{"compound": "scandia", "space_group": "R-3c", "system": "at 2 GPa", "method": "DFT (PBEsol)", "volume [Å³ per atom]": 11.5, "experimental value": "Sc2O3 (Ia-3) at ambient pressure: volume 11.80 Å³/atom (diffraction)"}
{"compound": "ordered Si0.5Ge0.5", "space_group": "Pnma", "method": "mBJ", "calculated direct band gap [eV]": 0.939}
{"compound": "Cs2Ni3P2I2", "space_group": "Fmm2", "system": "+0.5% biaxial strain in the (100) plane", "method": "DFT (PBEsol)", "calculated VBM–CBM gap [eV]": 1.22}
{"compound": "WSnSe4", "space_group": "P3m1", "method": "DFT (LDA)", "mean density of states in a window of roughly ±0.2 eV centred on EF [states/eV per atom]": 0.324}
{"compound": "Ga2AlP3", "space_group": "Imm2", "method": "DFT (LDA)", "calculated VBM–CBM gap [eV]": 1.42}
{"compound": "Ca2TiGeN4", "space_group": "I-4", "system": "-3% uniaxial strain along [100]", "method": "DFT (PBEsol)", "volume [Å³ per atom]": 13.8}
{"compound": "SrV3O8", "space_group": "P21/m", "method": "PBE+U", "lattice parameter a [angstrom]": 7.599, "b [angstrom]": 5.640, "length of lattice vector c [angstrom]": 8.178, "conventional unit cell angle β [deg]": 110.5}
{"compound": "SnGe2SiS5", "space_group": "Cm", "method": "HSE06@PBE", "calculated VBM–CBM gap [eV]": 1.19}
{"compound": "Na4RhO4", "space_group": "I4/m", "method": "MACE-MPA-0 (machine-learned potential)", "lowest q = 0 optical phonon frequency ν_opt (minus sign if imaginary) [cm-1]": 131.3}
{"compound": "Zr3NbC4", "space_group": "R-3m", "system": "+1.2% uniaxial strain along [1-100]", "method": "DFT (PBE)", "volume [Å³ per atom]": 12.7}
{"compound": "ordered Hf0.25Ti0.25Zr0.5O2", "space_group": "P-42m", "system": "-1.5% uniaxial strain along [001]", "method": "GW (G0W0@PBE)", "calculated VBM–CBM gap [eV]": 5.18}
{"compound": "PtPdNi2", "space_group": "P4mm", "method": "EAM (force field)", "elastic stiffness constant C44 [GPa]": 88.96, "Voigt-Reuss-Hill Poisson ratio ν_VRH": 0.362, "polycrystalline P-wave velocity [km/s]": 4.427, "transverse wave speed cT in a polycrystalline solid [km/s]": 2.057, "Debye temperature from elastic constants [K]": 295.0}
{"compound": "ordered Sn0.5Ge0.5O2", "space_group": "Cmmm", "system": "+0.5% uniaxial strain along [100]", "method": "AM05", "energy difference ΔE with respect to the unstrained lattice [meV/atom]": 0.261, "uniaxial stress (tension positive) [GPa]": 1.515}
{"compound": "delta-tantalum nitride", "method": "PET-OMat-S (machine-learned potential)", "volume [Å³ per atom]": 10.8, "experimental value": "TaN (P6/mmm): volume 11.31 Å³/atom (diffraction)"}
{"compound": "W6RhPt", "space_group": "P4/mmm", "system": "+2% biaxial strain in the (001) plane", "method": "DFT (PBEsol)", "volume [Å³ per atom]": 15.5}
{"compound": "ScHf2Nb", "space_group": "Pmm2", "system": "-1.5% biaxial strain in the (001) plane", "method": "MACE-MPA-0 (machine-learned potential)", "volume [Å³ per atom]": 21.1}
{"compound": "Gd2Ru5Ga9", "space_group": "I4/mmm", "method": "PBE+U", "formation energy from the elements [eV atom⁻¹]": -0.47}
{"compound": "Mg3SnSe2Te2", "space_group": "Pmmm", "system": "+0.75% uniaxial strain along [001]", "method": "PET-OMAD-S (machine-learned potential)", "volume [Å³ per atom]": 24.7}
{"compound": "V2STe2", "space_group": "P3m1", "system": "-3.6% biaxial strain in the (0001) plane, other dimensions held", "method": "DFT (PBE)", "calculated VBM–CBM gap [eV]": 0.00}
{"compound": "Cr3GaO", "space_group": "Pm-3m", "method": "DFT (PBE)", "mean density of states in a window of roughly ±0.2 eV centred on EF [states/eV per atom]": 0.989}
{"compound": "ordered CsI0.75Br0.25", "space_group": "Im-3m", "method": "PW91", "volume [Å³ per atom]": 48.6}
{"compound": "HfMoTiO6", "space_group": "P3m1", "method": "WC", "net magnetization [μB/atom]": 0.22}
{"compound": "boron antimonide", "space_group": "F-43m", "method": "MACE-MPA-0+D3(BJ) (machine-learned potential)", "incompressibility [GPa]": 140}
{"compound": "BaMg2P2", "space_group": "P-3m1", "system": "+1.5% biaxial strain in the (0001) plane", "method": "WC", "electron effective mass [m₀]": 0.38}
{"compound": "InBN2", "space_group": "R3m", "system": "at 2.5 GPa", "method": "HSE06@PBE", "calculated direct band gap [eV]": 1.933}
{"compound": "ordered Hf0.5Zr0.5O2", "space_group": "Pc", "system": "-1% biaxial strain in the (010) plane", "method": "DFT (PBE)", "calculated direct band gap [eV]": 4.243}
{"compound": "CsKTe", "space_group": "F-43m", "system": "on the lattice of CsKSe", "method": "GW (G0W0@PBE)", "calculated VBM–CBM gap [eV]": 3.57}
{"compound": "Li2PbPBi", "space_group": "P4mm", "method": "PET-MAD-S 1.6 (machine-learned potential)", "remark": "without LO-TO splitting", "maximum zone-center phonon frequency (no LO-TO splitting) [cm-1]": 427}
{"compound": "SrCd3F8", "space_group": "Pm-3m", "system": "at 6 GPa", "method": "DFT (PBEsol)", "lowest q = 0 optical phonon frequency ν_opt (minus sign if imaginary) [cm-1]": 109.1, "average electronic part of the relative permittivity": 2.709, "mean long-wavelength refractive index": 1.646, "linear birefringence (e-ray index minus o-ray index)": 0.000}
{"compound": "MnBi", "space_group": "P63/mmc", "system": "spins alternating (0001) planes", "method": "RPBE", "mean density of states in a window of roughly ±0.4 eV centred on EF [states/eV per atom]": 0.815, "largest atomic spin magnetic moment [μ_B]": 3.647, "experimental value": "MnBi (P63/mmc): ordered moment 3.5 μB (single crystal, for Mn, 300 K, single-crystal neutron diffraction)"}
{"compound": "ScZrTaV", "space_group": "Pmm2", "method": "DFT (PBE)", "volume [Å³ per atom]": 19.2}
{"compound": "HfV2TaN4", "space_group": "P3m1", "system": "on the lattice of HfTi2TaN4", "method": "DFT (LDA)", "calculated VBM–CBM gap [eV]": 0.00}